Calculated properties

| crystal | symmetry | case | experimental value | functional | remark | result |
|---|---|---|---|---|---|---|
| Zr8N5 | P-4m2 | substitutional Sn impurity at the Zr site (Sn_Zr) (site 1 of 4), 12.5% Sn | - | LDA | - | density of states N(E) averaged over approximately EF ± 0.4 eV 0.474 states/eV per atom |
| MoTiS3Te | P3m1 | neutral S vacancy (V_S) (site 2 of 3), 24-atom cell | - | PBE+D3(BJ) | - | average outward relaxation of the first-neighbor shell around the defect 0.232 Å; maximum host-atom displacement 0.768 Å |
| TiZrHfGeO8 | Pmmm | - | - | WC | - | V/N 11.3 Å³ per atom |
| potassium iodide (KI) | Pm-3m | (110) surface, 6.1 Å film | KI (Fm-3m): surface energy 0.139 J/m² ((001) face, extrapolated to 0 K, cleavage or contact angle) | PBE+D4 | doubtful: it includes the strain energy of another functional's geometry | γ_surf 0.19 J/m2 |
| SnCdF6 | R-3 | substitutional In impurity at the Cd site (In_Cd), 1 in 4 | - | PBE+D3(BJ) | - | calculated largest gap near EF 3.326 eV; calculated gap between the highest occupied and lowest unoccupied levels 0.000 eV |
| ordered Ga0.25Al0.75As(010) surface | Cm | 4.0 Å film | - | LDA | - | ionisation energy 5.87 eV |
| ordered Zn0.5Cd0.5In2O4 | F-43m | - | - | PBEsol | - | B0 144 GPa |
| alpha-ferric fluoride | - | substitutional Cl impurity at the F site (Cl_F), 1 in 24 | - | PBEsol | not the ground state; doubtful: the moment doesn't fit the electron count, so bands are partly filled on this k-mesh | calculated gap between the highest occupied and lowest unoccupied levels 0.000 eV |
| Al2AsBi(11-20) surface | P3m1 | 6.4 Å film | - | HSE06 | - | CBM depth below vacuum 4.26 eV |
| Al2RuNb(100) surface | I-4m2 | 3.9 Å film | - | PBEsol | - | E_vac − EF 3.98 eV |
| ZrFe2Si2(100) surface | I4/mmm | 7.6 Å film | - | PBEsol | doubtful | E_vac − EF 4.76 eV |
| CSi3(11-20) surface | R3m | 5.1 Å film | - | PBEsol | - | density of states N(E) averaged over approximately EF ± 0.2 eV 0.356 states/eV per atom |
| Sn2TiSiO8 | P3m1 | - | - | r2SCAN | - | V/N 24.3 Å³ per atom |
| ScInN2 | R-3m | C substituting for N, 1 in 14 | - | SevenNet-l3i5 (machine-learned potential) | - | substitutional energy 2.00 eV |
| lanthanum yttriate (LaYO3) | P3m1 | substitutional Zr impurity at the Y site (Zr_Y), 16.7% Zr | - | PBEsol | - | a 3.770 Å; lattice constant c 5.940 Å; average distance from the dopant site to its 4 nearest neighbors 2.050 Å; volume change per atom -0.295 % |
| Sn2Ge3Si3 | P3m1 | - | - | PBEsol | - | formation enthalpy 0.09 eV atom⁻¹ |
| NiPdGeSi(010) surface | Pmc21 | 11.9 Å film | - | PBE | - | γ_surf 1.52 J/m2 |
| ordered CsSnCl1.5Br1.5 | Amm2 | - | - | LDA | - | directionally averaged hole effective mass (harmonic mean) 0.154 m0 |
| NbHfCN(11-20) surface | P-6m2 | 3.7 Å film | - | PBE | doubtful: it includes the strain energy of another functional's geometry | γ_surf 1.69 J/m2 |
| SnSi2Ge3 | P3m1 | substitutional Al impurity at the Si site (Al_Si) (site 2 of 2), 1 in 8 | - | PBEsol | - | substitutional energy 0.02 eV |
| PdBeF6 | R-3 | - | - | PBE0 | - | calculated largest gap near EF 4.293 eV; calculated gap between the highest occupied and lowest unoccupied levels 4.293 eV |
| Zr2PdNiSn2 | R3m | neutral Pd-on-Zr antisite (10-fold site), 24-atom cell | - | PBEsol | - | net spin magnetization integrated over the cell 0.074 μB; largest atomic spin magnetic moment 0.009 μB |
| MoN | P63/mmc | (10-10) surface, 9.8 Å film | MoN (phase not stated): work function 5.33 eV (capacitor top electrode material) | r2SCAN | - | E_vac − EF 4.79 eV |
| Al2Ru2LaB | P4/mmm | - | a = 4.21, c = 5.661 Å (295 K, diffraction) | PBEsol | - | a 4.185 Å; lattice constant c 5.623 Å |
| Ta2ScYO8 | P2 | neutral interstitial Li atom (Li_i), 24-atom cell | - | HSE06 | - | calculated largest gap near EF 5.333 eV; calculated gap between the highest occupied and lowest unoccupied levels 0.000 eV; net spin magnetization integrated over the cell 0.995 μB; largest atomic spin magnetic moment 0.202 μB |
| BiSb3Se2Te4(010) surface | Cm | 8.4 Å film | - | LDA | - | ionisation energy 5.27 eV |
| ordered NaMgSb0.5As0.5 | Pmma | - | - | PET-MAD-S 1.6 (machine-learned potential) | - | formation enthalpy -0.72 eV atom⁻¹ |
| Ag4SSe | Amm2 | Bi substituting for S, 1 in 4 | - | PBE | - | substitutional energy 1.25 eV |
| SnZrSe3S | - | two-dimensional structure | - | RPBE | - | E_vac − EF 5.80 eV |
| Li3GaAl2O6 | C2/m | neutral Li-on-Al antisite, 36-atom cell, from the pure elements | - | r2SCAN | doubtful: it includes the strain energy of another functional's geometry | defect formation enthalpy ΔHf 7.43 eV |
| Ge2Si3C3Sn2 | R3m | As substituting for Sn (3-fold site), 1 in 8 | - | PBEsol | - | density of states N(E) averaged over approximately EF ± 0.4 eV 0.158 states/eV per atom |
| ordered Ga0.75Al0.25As0.5P0.25Sb0.25 | Pm | - | - | PBE | - | excess enthalpy over a mechanical mixture of R3m Ga3AlAs3Sb and R3m Ga3AlP3Sb 0.935 meV atom⁻¹ |